DFT results

* HfTi3As2P2 (P3m1), (11-20) surface, 7.1 Å film: HSE06 calculated band gap 0.00 eV
* InGa2Y3N6 (Amm2): HSE06 calculated band gap 0.18 eV
* CsMgTlCl6 (P312), (11-20) surface, 13.3 Å film: HISS+SOC calculated band gap 3.76 eV
* TiRu5Al4 (P4/mmm), (110) surface, 6.4 Å film: HSE06 calculated band gap 0.00 eV
* Y6GeTe3Se2 (C2/m): HSE12s calculated band gap 0.00 eV
* SrCaAuAsO6 (Cm): PBEsol calculated band gap 1.72 eV
* (001)-oriented PtCu4 surface (I4/m), 5.5 Å thick film: HSE06 calculated band gap 0.00 eV
* In2AlPSb2 (I-4m2): HISS+SOC calculated band gap 1.01 eV
* Pd6AgAl2 (Fmmm): optB88-vdW calculated band gap 0.00 eV
* SnGeO3 (P2_1/c), two-dimensional (2D) nanosheet, 2 monolayers: HSE06 calculated band gap 3.12 eV
* Zr4Te3Se (Pm): r2SCAN calculated band gap 0.00 eV
* Pd4Au3 (Immm), (010) surface, 3.9 Å film: HSE06 calculated band gap 0.00 eV
* Rh2NiInC (P4/mmm): LAK calculated band gap 0.00 eV
* Cs6P2Se5S (Cm): PBEsol+D3(BJ) calculated band gap 1.99 eV
* HfSn3S4Se4 (Cm): HSEsol+SOC calculated band gap 1.00 eV
* Zr2BN (Cmcm), (001) surface, 9.5 Å film: HSE06 calculated band gap 0.00 eV
* (100)-oriented Mg2Cd3Se2Te3 surface (Imm2), 4.5 Å thick film: HISS calculated band gap 3.04 eV
* (10-10)-oriented Mg3Y3Ir2Au surface (P-62m), 12.7 Å thick film: PBEsol calculated band gap 0.00 eV
* (100)-oriented La3Co surface (Pnma), 3.5 Å thick film: HSE06 calculated band gap 0.00 eV [experiment: bulk La3Co (Pnma): band gap 0 eV (a metal, no gap)]
* (110)-oriented Ta2AuAl surface (P4mm), 10.1 Å thick film: HSE06 calculated band gap 0.00 eV
* (010)-oriented K2CaSn2S4 surface (C2/m), 6.0 Å thick film: PBEsol calculated band gap 1.96 eV
* Cs4KAu5 (P4/mmm): TASK calculated band gap 2.12 eV
* (110)-oriented Ba2PN3 surface (Cmcm), 5.5 Å thick film: HSE06 calculated band gap 1.29 eV
* (010)-oriented BaCu2Ga5 surface (Immm), 7.1 Å thick film: HSE12s calculated band gap 0.00 eV
* (101)-oriented Fe5Co4Ni surface (P4/m), 10.3 Å thick film: HSEsol calculated band gap 0.00 eV
* VRuCoGa (F-43m): HSE06 calculated band gap 0.00 eV
* (10-10)-oriented MgNi surface (P6_3/mmc), 4.3 Å thick film: HSE06 calculated band gap 0.00 eV
* Ba2Sr2IrS6 (R32): r2SCAN calculated band gap 0.00 eV
* hcp Au (P63/mmc): r2SCAN calculated band gap 0.00 eV [experiment: Au (phase not stated): band gap 0 eV (a metal, no gap)]
* Ti3B3N (Cmcm): HISS calculated band gap 0.00 eV
* NbO, (110) film, about 10 Å thick: PBEsol calculated band gap 0.00 eV
* Ga3PAs2 (Cc), (010) surface, 5.9 Å film: HSE06 calculated band gap 0.88 eV